r²SCAN+rVV10 gives YTaF8 in P21 a volume per atom of 16 Å³ per atom.

r²SCAN+rVV10 predicts that Pd₁₆S₇ in No. 217 (spin polarisation off) has a volume per atom of 16 Å³ per atom. Measurements on Pd16S7 (I-43m) find a volume of 15.48 Å³/atom (diffraction).

r²SCAN+rVV10 gives Si₃BP₅ in No. 21 a volume per atom of 17 Å³ per atom.

r²SCAN predicts that Sr₃TaO₅ in No. 127 has a volume per atom of 15 Å³ per atom.

r²SCAN gives NbCo in Pm-3m a volume per atom of 15 Å³ per atom.

r²SCAN+rVV10 gives Sc₂SnSe₅ in No. 12 a volume per atom of 25 Å³ per atom.

r²SCAN+U predicts that Sr₂YMn₂FeO₉ in No. 143 has a volume per atom of 11 Å³ per atom.

r²SCAN+rVV10 gives NiSO3·5H2O in P1 a volume per atom of 8 Å³ per atom.

r²SCAN predicts that Ti2NiGe2 in Pmn21 has a volume per atom of 15 Å³ per atom.

r²SCAN+rVV10 gives TiSiOF₆ in No. 9 a volume per atom of 13 Å³ per atom.

r²SCAN+rVV10 predicts that carbon diselenide (CSe₂) in No. 12 (spin polarisation off) has a volume per atom of 22 Å³ per atom.

r²SCAN+rVV10 gives CSb₃ in No. 12 a volume per atom of 29 Å³ per atom.

r²SCAN+U predicts that CaNiScO₄ in No. 14 has a volume per atom of 12 Å³ per atom.

r²SCAN+rVV10 gives CuAl2SiTe6 in P2/m a volume per atom of 30 Å³ per atom.

r²SCAN gives YTiNb in No. 6 a volume per atom of 22 Å³ per atom.

r²SCAN predicts that Sr₅Ga₃TiTa₃O₁₈ in No. 143 has a volume per atom of 12 Å³ per atom.

r²SCAN predicts that AuSn5Ge in Cm has a volume per atom of 27 Å³ per atom.

r²SCAN gives Mn₇C in No. 63 a volume per atom of 12 Å³ per atom.

r²SCAN gives Ag₃ScO₃ in No. 2 a volume per atom of 15 Å³ per atom.

r²SCAN+rVV10 predicts that ScPS4 in P-1 has a volume per atom of 22 Å³ per atom.

r²SCAN gives Ti₁₂MnC₆ in No. 148 a volume per atom of 13 Å³ per atom.

r²SCAN+rVV10 predicts that RhSb in No. 194 (spin polarisation off) has a volume per atom of 19 Å³ per atom. Experimentally, RhSb (Pnma) has a volume of 18.23 Å³/atom (diffraction).

r²SCAN predicts that MnInGaAlO₆ in No. 157 has a volume per atom of 10 Å³ per atom.

r²SCAN+U predicts that Li₂CuVO₄ in No. 7 has a volume per atom of 11 Å³ per atom.